Calculated properties

Nb2ZrCN2 in P3m1 was studied in PET-OMat-S (machine-learned potential) (remark: without LO-TO splitting), where its highest Γ-point phonon frequency equals 585 1/cm.

Within GGA-PBEsol, AlB2-type YB2 (remark: without LO-TO splitting) is found to have a highest Γ-point phonon frequency of 624 1/cm.

VRuSi in F-43m was studied in r²SCAN (remark: without LO-TO splitting), where its highest Γ-point phonon frequency equals 283 1/cm.

Within PET-OMat-S (machine-learned potential), diamond cubic Sn (-1% uniaxial strain parallel to [111]) (remark: without LO-TO splitting) is found to have a highest Γ-point phonon frequency of 180 1/cm. As measured, Sn (diamond cubic (alpha-Sn), Fd-3m) has a highest zone-centre phonon of 198 cm⁻¹ (film, 300 K, Raman spectroscopy).

Within MACE-MPA-0 (machine-learned potential), WMo3N4 in P-6m2 (remark: without LO-TO splitting) is found to have a highest Γ-point phonon frequency of 621 1/cm.

NiCuAl2 in P4/mmm was studied in DFT-LDA (remark: without LO-TO splitting), where its highest Γ-point phonon frequency equals 367 1/cm.

LiPdGa2 in Fm-3m (using the LiPdAl2 cell parameters) was studied in DFT-LDA (remark: without LO-TO splitting), where its highest Γ-point phonon frequency equals 371 1/cm.

Within GGA-PBEsol, zinc-blende CdS (at p = 6 GPa) (remark: without LO-TO splitting) is found to have a highest Γ-point phonon frequency of 270 1/cm. In experiments on CdS (F-43m), the highest zone-centre phonon is 246 cm⁻¹ (film, 4.1 nm, 100 K, in situ resonant Raman).